Computed values

crystal, space group, system, functional, remark, calculated band gap [eV], experiment
ZnCN2, R-3m, uniaxial [1-100] strain of -1%, HSE06 hybrid DFT, -, 3.32, unstrained ZnCN2 (I-42d): band gap 4.32 eV (indirect gap)
Al2In4P5As, P3m1, -, GW (G0W0 from r2SCAN), -, 1.57, -
AlIr5, P4/mmm, in the Au5Al lattice, HSE06 hybrid DFT, doubtful: it relaxed to a cell whose proportions differ from the given one's by over 8%, 0.00, -
NbZnAgO4, I-4, -, GGA-PBEsol, -, 1.92, -
CoNi5Si3, I-4m2, -, HSE06 hybrid DFT, -, 0.00, -
C2N2Se3, Pnma, at 2 GPa, HSE06+D3(BJ), -, 2.75, -
ordered GaSb0.25As0.75, P6_3mc, in the Ga4SbP3 lattice, B3PW91, -, 1.59, "GaSb0.25As0.75 (alloy, F-43m): band gap 1.08 eV (film, 300 K, photoemission)"
CoTa4, I4/m, -, r2SCAN meta-GGA, -, 0.00, -
AlZn5Ag2, Pbam, under biaxial strain of +2% in the (010) plane, vdW-DF2, -, 0.00, -
Mo4Ru6CoNi, Cm, -, HSE06 hybrid DFT, -, 0.00, -
ZnHg5S4TeSe, Pm, in the Cd5ZnS4TeSe lattice, mBJ, -, 0.32, -
ZrRb2I3Br3, R-3m, -, WC, -, 1.96, -
Sn3Sr4O10, I4/mmm, under biaxial strain of +0.8% in the (100) plane, HSE06 hybrid DFT, -, 3.41, -
Al3Mg3Ti2, Pmmm, -, PBEsol+DMFT, -, 0.00, -
Cu2K2STe, Amm2, -, MGGAC, -, 1.82, -
MoTiGe2Si2, F222, -, HSE06 hybrid DFT, -, 0.00, -
HgAgF3, Pm-3m, -, r2SCAN meta-GGA, -, 0.00, -
Ti2Pt3S3Se7, P3m1, at 4 GPa, HSE06+D3(BJ), -, 0.00, -
Al2In3AsSb4, C2, -, sX-LDA, -, 0.55, -
LiSb3O8, P2_1/c, -, HSE06 hybrid DFT, -, 3.11, -
C12H18Cd2Cl4N6Se2, P-1, -, B1WC, -, 3.77, -
Cd3Hg2Se4Te, Imm2, under biaxial strain of +2% in the (100) plane, HSE12, -, 0.76, -
PdSrBr6, R-3, uniaxial [1-100] strain of +2%, GGA-PBEsol, -, 0.73, -
FeZr2Si2, C2/m, uniaxial [001] strain of -1%, HSE06 hybrid DFT, -, 0.00, -